[HSE06] ordered RhZn₀.₅Mg₀.₅ (P4/mmm, No. 123) (remark: without LO-TO splitting): top zone-centre optical mode = 312 cm^-1
[PET-OMat-S (machine-learned potential)] Ti3Ta2NbCu3Ru3 (Cmm2) (remark: without LO-TO splitting): top zone-centre optical mode = 282 cm^-1
[r²SCAN] chalcopyrite AgAlTe₂ (remark: without LO-TO splitting): top zone-centre optical mode = 313 cm^-1
[PET-MAD-S 1.6 (machine-learned potential)] Cu₂HgSiS₄ (I4̄2m, No. 121) (remark: without LO-TO splitting): top zone-centre optical mode = 485 cm^-1
[PBEsol] ordered MgSe₀.₇₅Te₀.₂₅ (Cm, No. 8), uniaxially strained by +1% along [010] (remark: without LO-TO splitting): top zone-centre optical mode = 301 cm^-1
[PET-MAD-S 1.6 (machine-learned potential)] CuO (P42/mmc), +1.5% biaxial strain in the (100) plane (remark: without LO-TO splitting): top zone-centre optical mode = 518 cm^-1 [observed: unstrained CuO (monoclinic (tenorite), C2/c): highest zone-centre phonon = 625 cm⁻¹ (powder, 300 K, Raman spectroscopy)]
[r²SCAN] V₆Mo₃MnCr₂ (Cmmm, No. 65), uniaxially strained by +1.2% along [010] (remark: without LO-TO splitting): top zone-centre optical mode = 338 cm^-1
[r²SCAN] Eu₂CdBi₂ (Cmc2₁, No. 36) (remark: without LO-TO splitting): top zone-centre optical mode = 126 cm^-1
[optB88-vdW] ordered Sn₀.₅Ge₀.₅ (P3̄m1, No. 164), at 2 GPa (remark: without LO-TO splitting): top zone-centre optical mode = 225 cm^-1
[LDA] hcp Ag (P63/mmc), +0.75% shear strain between [11-20] and [0001] (remark: without LO-TO splitting): top zone-centre optical mode = 182 cm^-1
[PBEsol] RbCa₂TaO₅ (Immm, No. 71) (remark: without LO-TO splitting): top zone-centre optical mode = 725 cm^-1
[PBEsol] ordered In₀.₂Al₀.₈P₀.₂As₀.₈ (R3m, No. 160), +1% biaxial strain parallel to (0001) (remark: without LO-TO splitting): top zone-centre optical mode = 424 cm^-1